Simulation summary

Compound  Symmetry  System  measured  Theory  Remark  Work function [eV]
indium selenide InSe  -  slab model of the (001) surface, ~9 Å thick, outermost In replaced by Al  -  rMS-RPBEl  doubtful  4.32
Li2UN2  P-3m1  (11-20) surface, 5.2 Å film  -  PBEsol  -  3.01
(1 0 0) tetragonal U2SbN2 surface  I4/mmm, tetragonal  t_film = 7.6 Å  -  PBEsol+SOC  doubtful  3.63
(11-20) hexagonal intermetallic LiCaSn surface  P-6m2, hexagonal  t_film = 7.3 Å  -  WC  -  3.02
SrNiCu2Ga4  R-3m  (10-10) surface, 5.9 Å film  -  BEEF-vdW  -  4.12
Zr8CN2  C2/m  (001) surface, 9.7 Å film  -  vdW-DF2  -  3.34
(3 1 1) L12 TiPt3 surface  -  t_film = 3.5 Å  TiPt3 (Pm-3m): work function 5.02 eV (single crystal, (111) face, ultraviolet photoelectron spectroscopy)  PBEsol  -  4.84
(1 0 0) monoclinic magnesium hafnium tantalum nitride Mg3Hf2TaN6 surface  C2/m, monoclinic  t_film = 19.9 Å  -  PBEsol  -  2.41
(11-20) trigonal intermetallic PdCuSn2 surface  P-3m1, trigonal  t_film = 4.1 Å  -  r2SCAN+SOC  doubtful  4.50
magnesium gold antimonide MgAuSb  -  slab model of the (110) surface, thickness ≈ 11 Å, indices referred to the ordered cell, Sn substituted for the outermost Mg  -  PBEsol  doubtful  4.29
MgRh5Zn4  P4/mmm  (110) surface, 8.5 Å film  -  HSE06  -  4.66
(1 1 0) tetragonal intermetallic HfPd2Au surface  P4/mmm, tetragonal  t_film = 4.8 Å  -  r²SCAN  -  4.44
intermetallic VRh5  -  slab model of the (010) surface, ~11 Å thick, outermost Rh replaced by Ru  -  r²SCAN  -  4.67
(1 0 0) tetragonal intermetallic MgZrRh surface  P4/nmm, tetragonal  t_film = 16.2 Å  -  LDA  -  4.11
TaCu2  P6/mmm  (11-20) surface, 6.3 Å film  -  r²SCAN  -  4.98
(1 1 0) orthorhombic intermetallic Ag6ZnSn2 surface  Immm, orthorhombic  t_film = 8.5 Å  -  PBEsol  -  4.33
(0 0 1) tetragonal rutile VO2 surface  -  t_film = 7.0 Å  VO2 (P21/c): work function 4.81 eV  r²SCAN  doubtful  4.71
Co2ZnAl3  P4/mmm  (110) surface, 4.0 Å film  -  HSE06  -  4.51
IrCu  C2/m  (010) surface, 8.0 Å film  -  HSE06  -  4.61
(0 1 0) orthorhombic barium magnesium germanide Ba3MgGe2 surface  Ibam, orthorhombic  t_film = 7.7 Å  -  PBEsol  -  1.92
(0 0 1) tetragonal intermetallic AgIn4 surface  I4/m, tetragonal  t_film = 4.9 Å  -  HISS  doubtful  4.26
(1 0 0) tetragonal intermetallic YNi2Al2 surface  I4/mmm, tetragonal  t_film = 4.0 Å  -  r²SCAN  -  3.85
(1 1 0) cubic intermetallic BaCaZnIn surface  F-43m, cubic  t_film = 8.3 Å  -  PBEsol  -  3.00
(1 1 0) monoclinic calcium zinc germanide CaZn3Ge2 surface  C2/m, monoclinic  t_film = 7.8 Å  -  HSE06  -  3.13